Computed values

A (011)-oriented surface of Hf3Mn2Ga6 intermetallic [Pmmn] was studied in RPBE (remark: on the Mn side of (011), next to Mn), where its final-state energy EFS for NH3 dissociation (adjacent fragments, RPBE) equals -1.56 eV. Within r2SCAN, Co3Pd7 [C2/m] is found to have a ρ_calc of 10.87 g/cm³, an E_hull (compound itself excluded from the hull) of 32 meV atom⁻¹, an atomisation energy per atom of 4.28 eV atom⁻¹ and a total density of states (TDOS) at EF of 0.66 per eV per atom. Within r2SCAN+rVV10, the yttrium aluminum nitride Y4Al2N [I4/mmm] is found to have a cell volume per atom of 24 Å³/atom. Li6Ag5Cd [C2/m] was studied in r2SCAN, where its heat of formation equals -0.2 eV atom⁻¹. A (1-10)-oriented surface of BiMnO(AsO4) [P-1] was studied in r2SCAN+U, where its surface energy σ equals 0.6 J/m^2. Pb4SeBr6 [Cm] was studied in r2SCAN+rVV10, where its cell volume per atom equals 31 Å³/atom. Ni47Ge16P [I4/mmm] was studied in r2SCAN, where its shear modulus G equals 91 GPa and its Young's modulus E equals 238 GPa. Within r2SCAN+rVV10, ScSeS [P-1] is found to have a ρ_calc of 4.09 g/cm³, an E_hull (compound itself excluded from the hull) of 54 meV atom⁻¹ and an atomisation energy per atom of 5.04 eV atom⁻¹. Zr3O3N2 [Cmcm] was studied in r2SCAN, where its ρ_calc equals 5.06 g/cm³, its E_hull (compound itself excluded from the hull) equals 7 meV atom⁻¹ and its atomisation energy per atom equals 7.28 eV atom⁻¹. A (211)-oriented surface of ordered Hg0.5Zn0.5SnSb2 [I-4] was studied in r2SCAN+rVV10, where its surface energy σ equals 0.6 J/m^2. Interstitial Cd in Sr4Bi2O [I4mm] was studied in r2SCAN+rVV10, against HSE06's band edges, where its donor depth below Ec equals 0.46 eV and its depth of the defect's deepest level from the nearer band edge equals 0.50 eV. TlNbTeO6 [Ima2] was studied in r2SCAN, where its ρ_calc equals 6.30 g/cm³, its E_hull (compound itself excluded from the hull) equals -58 meV atom⁻¹ and its atomisation energy per atom equals 4.90 eV atom⁻¹. Within r2SCAN, Mg4Al6O13 [I-43m] is found to have an incompressibility of 115 GPa. Within DD-RSH-CAM, as a correction to r2SCAN, a (111)-oriented surface of antifluorite dimagnesium germanide [Fm-3m] (atoms: as cut) is found to have an E_vac − E_VBM (DD-RSH-CAM) of 3.03 eV and a depth of the DD-RSH-CAM conduction band minimum below the vacuum level of 2.54 eV. Within r2SCAN, monoclinic aluminium niobate is found to have an ε_elec from r2SCAN of 3.87. SnTe [Pnma] was studied in rev-vdW-DF2, where its cell volume per atom equals 32 Å³/atom. In the lab, SnTe (Fm-3m) shows a volume of 31.55 Å³/atom (diffraction). silver tetraiodobismuthate [Imma] was studied in HSE06, where its calculated smallest direct gap equals 2.10 eV. In the lab, AgBiI4 (alloy, Fd-3m) shows a smallest direct gap of 1.8 eV (film, UV-vis absorption). Within r2SCAN, Co2O(PO4) [I41/amd] is found to have a crystal elongation from the Wulff construction of 1, a Wulff shape flatness of 1.43, a weighted surface energy of the Wulff shape of 1.00 J/m^2, a ΔEf (5 nm particle) of -1.666 eV atom⁻¹, a sphericity Ψ of the equilibrium particle shape of 0.92 and an area fraction of {001} facets in the Wulff shape of 25.2 %. potassium pentafluorotellurate(IV) [Pbcm] was studied in r2SCAN+rVV10, where its net spin moment equals 0.0 μB/atom. Within r2SCAN+rVV10, the rubidium neptunium oxide RbNpO3 [Pm-3m] is found to have a crystal elongation from the Wulff construction of 1, a Wulff shape flatness of 1, a weighted surface energy of the Wulff shape of 0.81 J/m^2 and a ΔEf (5 nm particle) of -2.876 eV atom⁻¹. A (10-14)-oriented surface of magnesium iridium oxide Mg3IrO6 [R3] was studied in r2SCAN (remark: may be polar), where its surface energy σ equals 1.4 J/m^2. Ni as a dilute alloying solute in Hf3SiC [Cmcm] was studied in r2SCAN, where its enthalpy of dissolution per Ni atom equals 0.11 eV, its solution energy of Ni at the solubility limit equals 1.00 eV and its change in crystal volume on incorporating a single nickel impurity equals -0.7 Å^3. Within r2SCAN, YCr(BO3)2 [R-3] is found to have a shear modulus G of 78 GPa and a Young's modulus E of 204 GPa. Within r2SCAN, Sc5Sb4Se [Immm] is found to have a cell volume per atom of 24 Å³/atom. the strontium chromium oxide SrCr2O4 [Pmmn] was studied in HSE06, where its calculated band gap Eg equals 4.5 eV. Ag2HgSiSe3S [Cm] was studied in an optimally tuned hybrid (PBE-based, with a spin-orbit correction), where its calculated Eg,dir − Eg,fund (OT hybrid functional) equals 0.09 eV. A (101)-oriented surface of titanium vanadium oxide TiVO4 [C2221] was studied in r2SCAN+U, where its surface energy σ equals 0.7 J/m^2. A (001)-oriented surface of magnesium iridium germanide MgIrGe [Pnma] was studied in r2SCAN, where its electron work function equals 3.8 eV. the niobium beryllium carbide Nb3BeC [Cmcm] was studied in r2SCAN, where its cell volume per atom equals 14 Å³/atom. Pb5Sb3O12F [P63/m] was studied in r2SCAN, where its calculated band gap Eg equals 2.9 eV. Within r2SCANh, the sodium molybdenum selenide NaMo6Se8 [P1] is found to have a heat of formation of -0.7 eV atom⁻¹. kesterite-type CuZn2InS4 was studied in r2SCAN, where its heat of formation equals -0.8 eV atom⁻¹.